Al2SeS (Pmn21) was studied in DFT (PBEsol), where its lowest zone-centre optic mode frequency (negative when imaginary) equals 62.76 cm^-1, its relative permittivity ε_r (electronic contribution, averaged over directions) equals 6.590 and its mean long-wavelength refractive index equals 2.567.
Within DFT (PBEsol), LiAlMn4Se8 (F-43m) (remark: not the ground state) is found to have a density of 5.205 g/cm³, a mean distance to the closest neighbouring atom of 2.429 Å, an a of 10.41 Å and a ⟨d⟩ from the Mn site to its 6 NNs of 2.517 Å.
YSc2GaN4 (I4/mmm) was studied in SevenNet-l3i5 (machine-learned potential), where its heat of formation equals -1.4 eV/atom.
In experiments on unstrained SiS2 (bulk chain structure of edge-sharing tetrahedra, Ibam), the highest zone-centre phonon is 630 cm⁻¹ (Raman). Within PBE+D3(BJ), orthorhombic silicon(IV) sulfide ((001)-plane biaxial strain: +2.4%, cell clamped out of plane) (remark: without LO-TO splitting) is found to have a highest Γ-point phonon frequency of 612 cm^-1.